Simulation summary

| Compound | Space group | System | observed | Method | Remark | Result |
|---|---|---|---|---|---|---|
| intermetallic Au2CuIn | P3m1 | - | - | SevenNet-l3i5 (machine-learned potential) | without LO-TO splitting | highest-frequency Γ mode without LO–TO splitting 191 cm⁻¹ |
| ordered Sn0.125Si0.375Ge0.5 | P-4m2 | -1.6% [001] uniaxial strain | - | PBE | - | cell volume per atom 24 A^3/atom |
| tin copper oxide SnCuO2 | Cm | - | - | r²SCAN+rVV10 | - | calculated electronic band gap 0.0 eV |
| Nb3Mo3CuAl | Pmm2 | - | - | PW91 | - | N(E) within ~0.2 eV of EF 1.058 states/eV per atom |
| cesium tin lead chloride Cs4SnPbCl12 | P4/mmm | - | - | PBE | - | calculated lowest direct band-gap energy E_dir 1.437 eV |
| intermetallic Co5Pd | Amm2 | biaxial ε∥ = -1.5%, (001) plane | - | PBEsol | - | lattice constant a 7.993 Å; b lattice parameter 2.502 Å; lattice constant c 13.16 Å; mass density 10.12 g/cm^3; mean nearest-neighbour (NN) spacing 2.418 Å; shortest Co–X distance (X in the first shell) 2.365 Å |
| ordered W0.5Mo0.5Se2 | Pmma | - | - | PBE+D3(BJ) | - | longest Mo–X distance (X = first-shell neighbor) 2.532 Å |
| cadmium tin oxide CdSn2O3 | C2/m | -1.2% [010] uniaxial strain | - | r²SCAN+D3(BJ)-ATM | - | average electron effective mass 0.44 mₑ |
| CuPt-ordered InP0.5As0.5 | R3m | biaxial ε∥ = +1.5%, (10-10) plane | - | GFN1-xTB (tight binding) | - | cell volume per atom 28 A^3/atom |
| GeSi2O6 | C2 | +2% (001) biaxial strain, out-of-plane dimension fixed | - | PBEsol | - | mean nearest-neighbour (NN) spacing 1.640 Å; shortest Ge–X distance (X in the first shell) 1.741 Å; longest Ge–X distance (X = first-shell neighbor) 1.743 Å |
| intermetallic PtNi2 | Immm | -1% [100] uniaxial strain | - | PBEsol | - | longest Pt–X distance (X = first-shell neighbor) 2.605 Å; average transverse strain 0.321 % |
| GaS | - | sheet, +0.75% uniaxial strain in its plane, at right angles to a shortest lattice vector | - | PBE | - | valence band maximum below the vacuum level 6.1 eV |
| lonsdaleite (C) | P6_3/mmc | biaxial ε∥ = -0.8%, (0001) plane | unstrained C (diamond, Fd-3m): electron mass 0.386 m_e (single crystal, conductivity, time-resolved cyclotron resonance) | PBE | - | average electron effective mass 0.38 mₑ |
| Ni4GeSi3 | R3 | +1% biaxial strain in the (0001) plane, other dimensions held | - | PBEsol | - | N(E) within ~0.2 eV of EF 0.347 states/eV per atom; strain energy Es 2.786 meV per atom; mean biaxial stress (tension positive) 3.942 GPa |
| ruthenium cobalt palladium silicide RuCo2PdSi8 | Pmmm | external pressure of 12 GPa | - | PBE | - | calculated electronic band gap 0.0 eV |
| europium platinum chloride EuPtCl4 | Pbcn | - | - | PBE+U | - | lattice constant a 6.871 Å; b lattice parameter 12.41 Å; lattice constant c 7.287 Å |
| titanium palladium aluminum phosphide Ti2Pd2AlP | R3m | - | - | PBEsol | doubtful: it includes the strain energy of another functional's geometry | formation enthalpy -0.6 eV/atom |
| CuInAsCl | I2_12_12_1 | biaxial ε∥ = +1.2%, (001) plane | - | PBEsol | - | strain energy Es 0.970 meV per atom; mean biaxial stress (tension positive) 0.608 GPa |
| tantalum niobium vanadium oxide Ta2NbVO10 | Pm | +3% [100] uniaxial strain | - | r²SCAN | - | cell volume per atom 14 A^3/atom |
| gold nickel sulfide AuNiS2 | R-3m | at the lattice parameters of AuCrS2 | - | PBEsol | - | N(E) within ~0.4 eV of EF 0.610 states/eV per atom |
| cubic BaZrO3 | Pm-3m | +3% (001) biaxial strain, out-of-plane dimension fixed | - | PBE | - | mean nearest-neighbour (NN) spacing 2.328 Å; shortest Ba–X distance (X in the first shell) 3.041 Å; longest Ba–X distance (X = first-shell neighbor) 3.085 Å |
| samarium titanium aluminum oxide Sm2TiAlO6 | P4/mmm | external pressure of 3 GPa | - | PBE | - | cell volume per atom 11 A^3/atom |
| Li2ZnSnSe4 | I-4 | - | Li2ZnSnSe4 (Pc): volume 24.45 Å³/atom (296 K, diffraction) | PBE | - | cell volume per atom 26 A^3/atom |
| intermetallic ZrTaMn | Imma | biaxial ε∥ = -3%, (010) plane | - | PET-OMAD-S (machine-learned potential) | - | strain energy Es 27.26 meV per atom; mean biaxial stress (tension positive) -9.505 GPa |